Computed values

strontium cadmium sulfide Sr₃CdS₄ in Pm3̄m, No. 221 by rev-vdW-DF2 (remark: without LO-TO splitting) → highest-frequency Γ mode without LO–TO splitting 241 1/cm
Cd2Mg5O7 in R3m by MACE-MPA-0+D3(BJ) (machine-learned potential) (remark: without LO-TO splitting) → highest-frequency Γ mode without LO–TO splitting 611 1/cm
magnesium mercury germanide Mg₂HgGe in Fm3̄m, No. 225 by r²SCAN (remark: without LO-TO splitting) → highest-frequency Γ mode without LO–TO splitting 198 1/cm
TlAsF₆ in R3̄, No. 148 by r²SCAN (remark: without LO-TO splitting) → highest-frequency Γ mode without LO–TO splitting 665 1/cm
Au₃Ag intermetallic in Pmm2, No. 25, at 1.5 GPa by r²SCAN (remark: without LO-TO splitting) → highest-frequency Γ mode without LO–TO splitting 154 1/cm
strontium tantalum oxide SrTa₂O₆ in P4/mmm, No. 123 by HSE (remark: without LO-TO splitting) → highest-frequency Γ mode without LO–TO splitting 915 1/cm
B19 WIr, -1.5% biaxial strain in the (100) plane by r²SCAN (remark: without LO-TO splitting) → highest-frequency Γ mode without LO–TO splitting 201 1/cm
Al5Bi2AsSb2 in R3m by r²SCAN (remark: without LO-TO splitting) → highest-frequency Γ mode without LO–TO splitting 353 1/cm
RbCaSbI₆ in P312, No. 149, +0.75% biaxial strain in the (0001) plane by GGA-PBEsol (remark: without LO-TO splitting) → highest-frequency Γ mode without LO–TO splitting 187 1/cm
3R-MoS2 in R3m, -2% uniaxial strain along [1-100] by LDA (remark: without LO-TO splitting) → highest-frequency Γ mode without LO–TO splitting 475 1/cm; vs lab value: unstrained MoS2 (P63/mmc): highest zone-centre phonon 470 cm⁻¹ (300 K, infrared reflectivity)
magnesium zinc mercury oxide MgZnHgO₃ in P2/m, No. 10 by r²SCAN (remark: without LO-TO splitting) → highest-frequency Γ mode without LO–TO splitting 690 1/cm
yttrium scandium aluminum nitride YSc₂AlN₄ in R3̄m, No. 166, at 3 GPa by HSE (remark: without LO-TO splitting) → highest-frequency Γ mode without LO–TO splitting 714 1/cm
Sn₃SSe₅ in R3, No. 146, +3.6% shear strain between [1-100] and [11-20] by r2SCAN+D3(BJ) (remark: without LO-TO splitting) → highest-frequency Γ mode without LO–TO splitting 294 1/cm
potassium magnesium antimonide KMg₄Sb₃ in R3̄m, No. 166 by PET-MAD-S 1.6+D3(BJ) (machine-learned potential) (remark: without LO-TO splitting) → highest-frequency Γ mode without LO–TO splitting 313 1/cm
KRb₃Cl₄F₄ in Amm2, No. 38 by MACE-MPA-0 (machine-learned potential) (remark: without LO-TO splitting) → highest-frequency Γ mode without LO–TO splitting 387 1/cm
scandium indium aluminum nitride Sc₃In₂Al₂N₇ in R3̄m, No. 166, +2% biaxial strain in the (0001) plane, other dimensions held by HSE (remark: without LO-TO splitting) → highest-frequency Γ mode without LO–TO splitting 701 1/cm